First-principles data

[r2SCAN] Cu2Pt3 (space group I4/mmm), no spin: density ρ = 17.11 g/cm^3, E_coh per atom = 5.09 eV/atom, density of states at the Fermi energy = 1.059 per eV per atom
[HSE06] InS (space group Pnnm): calculated direct gap Eg^dir = 2.54 eV, calculated fundamental gap including spin–orbit effects = 2.21 eV; vs measured: smallest direct gap 2.44 eV (single crystal, 300 K, optical measurements), band gap 2.07 eV (orthorhombic, 4.2 K)
[r2SCAN] AsCuGa2Se2 (space group Cm): density ρ = 5.42 g/cm^3, ΔE vs. competing phases = 24 meV/atom, E_coh per atom = 3.43 eV/atom
[r2SCAN] InRh15Y16 (space group Fm-3m): volume = 20.3 Å³ per atom
[r2SCAN] AlTa8 (space group I4/mmm): net magnetization = 0.00 μB/atom
[r2SCAN] CGaY3 (space group Pm-3m): volume = 22.9 Å³ per atom
[r²SCAN+rVV10] InNb (space group I4/mmm): density ρ = 8.19 g/cm^3, ΔE vs. competing phases = 71 meV/atom, E_coh per atom = 4.76 eV/atom, density of states at the Fermi energy = 0.73 per eV per atom
[r²SCAN+U] LiMnTiO4 (space group P4322), (001) surface, on: cation: E_ads(NH3) on a metal or metalloid ion = -0.95 eV
[r2SCAN] ScHf5N5 (space group C2/m), (010) surface: E_ads(H) from r2SCAN = -0.69 eV, E_ads(N) from r2SCAN = -4.00 eV, E_ads(H) − E_ads(N) (r2SCAN) = 3.316 eV
[r2SCAN] Nb4Sb2VZn (101) surface (space group I4/mcm): WF = 4.02 eV
[r²SCAN+rVV10] TaNbSe (space group P4/nmm): ΔEf = -0.62 eV/atom
[r2SCAN] Fe3GeSn (space group R-3m): net magnetization = 1.43 μB/atom
[HSE06] Ca3F10Rb4 (space group I4/mmm): calculated E_gap = 8.26 eV
[HSE06] Ca3Bi2Ge3O12 (space group Ia-3d): net magnetization = 0.00 μB/atom
[HSE06] AsMgPSi (space group I212121), carriers: electrons: effective mass m* of electrons along the axis of smallest mass from the HSE06 hybrid functional = 0.33 m_e, HSE06 conduction-band effective mass in the heavy-mass direction = 0.38 m_e, assured electron DOS mass mde calculated with the HSE06 hybrid functional = 0.34 m_e, Nv*K* (electrons, HSE06) = 1, assured Nv*K* for electrons (HSE06) = 1, smallest HSE06-calculated vertical energy difference between the electron band and the next band near the CB edge = 1.08 eV
[r2SCAN] SrRh4Sb12 (space group Im-3): average vacancy-set energy = 0.86 eV